When Sn5S2SeTe2 in I4mm is calculated with WC, the calculated smallest direct gap is 0.386 eV.

We ran r²SCAN on Mg3Zn3S4Se2 in P3m1 (+2% uniaxial strain along [1-100], other dimensions held) and found that its electron effective mass is 0.21 electron masses.

We ran GGA-PBEsol on Ba2RuZnO6 in Fm-3m (remark: not the ground state) and found that its lowest optical phonon at the zone centre (negative if imaginary) is 116.1 cm⁻¹.

We ran TASK on BaSrSeTe in R3m and found that its hole mass (harmonic mean over directions) is 0.554 m_e.

When tetragonal strontium hafnate in #140 (under an applied pressure of 3 GPa) is calculated with GGA-PBEsol, the calculated smallest direct gap is 4.171 eV. Experimentally, SrHfO3 (Pnma) has a band gap of 6.1 eV (film, spectroscopic ellipsometry).

When YCuO3 in #167 (biaxial ε∥ = -0.8%, (0001) plane) is calculated with SevenNet-l3i5 (machine-learned potential), the volume is 10.9 Å³ per atom.

We ran GGA-PBEsol on Cu2Co2TeO6 in C2/m and found that its density of states within about 0.4 eV of the Fermi level is 0.616 states/eV per atom, its spin polarisation near the Fermi level is -35.34 % and its largest spin moment on one atom is 2.398 μB.

When Rb2TaNbO6 in #44 is calculated with AM05 (remark: doubtful), the hole mass (harmonic mean over directions) is 1.645 m_e.

When V2MoAl in #131 is calculated with LAK, the formation energy is -0.21 eV per atom.

When MnWP2 in #194 is calculated with WC, the magnetic moment is 0.38 μB per atom.

We ran GGA-PBEsol on NiAlGe in #216 and found that its elastic constant C44 is 66.56 GPa, its Poisson's ratio (Hill average) is 0.309, its longitudinal speed of sound in a polycrystal is 5.900 km/s, its transverse speed of sound in a polycrystal is 3.102 km/s and its elastic Debye temperature is 423.4 K.

We ran HSE on Li2Ga2Se3Te in #5 (using the Li2Ga2S3Te cell parameters) and found that its calculated smallest direct gap is 3.137 eV.

When trigonal silver fulminate (AgNCO) in #148 is calculated with HSE06+D3(BJ), the calculated smallest direct gap is 4.340 eV.

We ran SevenNet-l3i5 (machine-learned potential) on WMoNi2 in #123 and found that its formation energy is 0.02 eV per atom.

When VFe2Al in #225 (biaxial ε∥ = +0.5%, (001) plane) is calculated with GGA-PBEsol, the density of states within about 0.2 eV of the Fermi level is 0.106 states/eV per atom, the energy relative to the unstrained cell is 0.835 meV/atom and the mean in-plane stress, positive in tension is 2.449 GPa.

When rock-salt CdS in Fm-3m is calculated with SCAN, the electron effective mass is 0.23 electron masses. As measured, CdS (wurtzite, P63mc) has an electron mass of 0.205 m_e (single crystal, exciton magneto-absorption).

We ran r²SCAN on MnFe2Al in #216 (remark: not the ground state) and found that its formation energy is -0.19 eV per atom.

We ran HSE on NbMo3C4 in #42 and found that its volume is 10.4 Å³ per atom.

We ran vdW-DF2 on EuCuTeF in #129 and found that its magnetic moment is 1.75 μB per atom.

When V3GeN in #63 (biaxial ε∥ = +3.6%, (001) plane) is calculated with CHGNet 0.3.0 (machine-learned potential), the volume is 12.3 Å³ per atom.

We ran SCAN on L12 TiPd3 in Pm-3m and found that its density of states within about 0.2 eV of the Fermi level is 0.410 states/eV per atom and its mean Fermi velocity is 2.501 10⁵ m/s.

When TaW7 in #123 is calculated with PET-MAD-S 1.6 (machine-learned potential), the elastic constant C44 is 119.3 GPa, the Poisson's ratio (Hill average) is 0.272, the longitudinal speed of sound in a polycrystal is 4.485 km/s, the transverse speed of sound in a polycrystal is 2.509 km/s and the elastic Debye temperature is 328.9 K.

We ran r²SCAN on Ag2CdZn3Ga2S8 in P1 (at 4 GPa) and found that its calculated smallest direct gap is 2.175 eV.

When C6FI2N3O6 in #5 (under an applied pressure of 0.5 GPa) is calculated with r2SCAN+D3(BJ), the hole mass (harmonic mean over directions) is 4.512 m_e.

We ran r2SCAN+rVV10 on V7Ru in #139 (under uniaxial strain of -4.5% in the [001] direction) and found that its volume is 12.9 Å³ per atom.

When SnSi5 in #156 is calculated with PET-OMat-S (machine-learned potential) (remark: without LO-TO splitting), the highest zone-center phonon is 478 cm⁻¹.

When WRu2Ga in #123 is calculated with vdW-DF3-opt1, the density of states within about 0.2 eV of the Fermi level is 0.615 states/eV per atom and the mean Fermi velocity is 4.794 10⁵ m/s.

We ran OFR2 on V6RhPd in #200 and found that its density of states within about 0.2 eV of the Fermi level is 1.152 states/eV per atom.

We ran HSE03 on SrMg2Zn6 in Immm and found that its density of states within about 0.2 eV of the Fermi level is 0.348 states/eV per atom.

We ran optB86b-vdW on Sn4SSe3 in #12 (under uniaxial strain of -2.4% in the [001] direction) and found that its volume is 26.2 Å³ per atom.

When La4As2SbBi in #10 (under uniaxial strain of -2.4% in the [100] direction) is calculated with GGA-PBEsol, the density of states within about 0.2 eV of the Fermi level is 0.173 states/eV per atom, the energy relative to the unstrained cell is 3.802 meV/atom and the uniaxial stress, positive in tension is -1.558 GPa.

We ran HSE on Ba4Pd4Li3AgZn4 in R3m and found that its calculated band gap is 0.00 eV.